Computed values

| Formula | Space group | Case | measured | Functional | Remark | Result |
|---|---|---|---|---|---|---|
| TaMo3 | Immm | +2% uniaxial strain along [001], other dimensions held | - | DFT-r2SCAN | - | electronic density of states near the Fermi level (within about 0.2 eV) 0.451 states/eV per atom; mean Fermi velocity ⟨vF⟩ 7.518 10⁵ m/s; E_strain 7.632 meV/atom; uniaxial stress (tension positive) 7.566 GPa |
| IrPb | Cmcm | - | IrPb (P63/mmc): volume = 19.21 Å³/atom (diffraction) | DFT-r2SCAN | - | mean atomic volume 21.0 Å³ per atom |
| PtIr2NiGe4 | Pm | - | - | SOGGA11 | - | electronic density of states near the Fermi level (within about 0.2 eV) 0.217 states/eV per atom |
| Zn7Cu | Fmmm | ε_biax = -3% in the (010) plane | - | DFT-r2SCAN | doubtful | E_strain 11.07 meV/atom |
| NaTiHfTe4 | Cm | - | - | DFT-PBEsol | - | enthalpy of formation -0.79 eV per atom |
| SrScSb | I4/mmm | - | - | SevenNet-l3i5 (machine-learned potential) | - | VRH shear modulus G 18.77 GPa; Young's modulus (Voigt–Reuss–Hill average) 49.01 GPa; elastic stiffness coefficient c11 65.04 GPa; elastic stiffness coefficient c12 42.51 GPa; elastic stiffness coefficient c13 27.31 GPa; elastic stiffness coefficient c33 58.41 GPa |
| ordered W0.5Mo0.5Se0.25Te1.75 | Cm | ε_biax = +1% in the (100) plane | - | r2SCAN+rVV10 | - | E_strain 2.398 meV/atom; mean in-plane normal stress in the tension-positive convention 1.579 GPa |
| Pb4SSe2Te | R3m | R3m order with 20% unlike pairs | - | DFT-PBEsol | - | mean atomic volume 28.9 Å³ per atom |
| CaLaIrZn | Amm2 | - | - | DFT-PBEsol | without LO-TO splitting | ω_max(Γ) 200 cm⁻¹ |
| Pu2Rh2In | P4/mbm | +0.8% uniaxial strain along [100] | - | DFT-PBEsol | - | magnetic moment 1.96 μB/atom |
| MgCoNi2B | P4/mmm | - | - | DFT-HSE06 | - | lowest q = 0 optical phonon frequency ν_opt (minus sign if imaginary) 118.8 cm⁻¹ |
| YFe2Al2 | I4/mmm | no spin | - | DFT (LDA) | doubtful: it includes the strain energy of another functional's geometry | ΔE relative to the FM-initialized calculation 19.03 meV per Fe atom |
| CaV3O8 | P21/m | - | - | DFT-HSE06 | - | magnetic moment 0.08 μB/atom |
| Sr2Ge3S8 | C2/m | - | - | DFT-PBEsol | - | electron effective mass m* 0.74 m0 |
| ordered VS0.8Se1.2 | P3m1 | - | - | r2SCAN+D3(BJ) | - | enthalpy of formation -0.90 eV per atom |
| Ba2Pd2SeS3 | Ima2 | - | - | DFT-r2SCAN | - | crystal density 5.173 g/cm³; average nearest-neighbour interatomic distance 2.580 Å; unit-cell edge length a 11.41 Å; lattice constant b 6.911 Å; c-axis length 10.79 Å |
| C12H10Cl2HgN2O4 | P-1 | at 0.5 GPa | - | rVV10 | - | electron effective mass m* 4.15 m0 |
| Cd2ScBiO6 | R3 | - | - | DFT-r2SCAN | - | electron effective mass m* 0.28 m0 |
| Pd3Al | I4/mmm | - | - | EAM (force field) | doubtful: it relaxed to a cell whose proportions differ from the given one's by over 8% | elastic stiffness coefficient c44 56.77 GPa; Poisson's ratio νH in the Hill approximation 0.372 |
| Sc4BiSe3 | I4/mmm | - | - | SevenNet-0 (machine-learned potential) | - | enthalpy of formation -1.37 eV per atom |
| VMo3Se7Te | P3m1 | - | - | rev-vdW-DF2 | - | mean atomic volume 20.9 Å³ per atom |
| NiPt | Amm2 | -0.5% [001] uniaxial strain | - | DFT-PBEsol | - | R(589 nm) 69.90 %; refractive index n (λ = 589 nm) 2.460; 589 nm extinction coefficient 4.552; refractive index n (λ = 193 nm) 1.414; 193 nm extinction coefficient 1.577 |
| V6CuCo | Pm-3 | - | - | SevenNet-l3i5 (machine-learned potential) | - | bulk elastic modulus 193 GPa |
| FeHfF6 | R-3 | - | - | TM | - | electronic density of states near the Fermi level (within about 0.2 eV) 0.932 states/eV per atom; spin polarization ratio near the Fermi energy -100 %; highest spin moment of any atom 3.701 μ_B |